First-principles data

We ran DFT (PBEsol) on rhombohedral NaNCO in R3m and found that its volume is 14.1 Å³/atom. In the lab, it shows a volume of 13.93 Å³/atom (diffraction).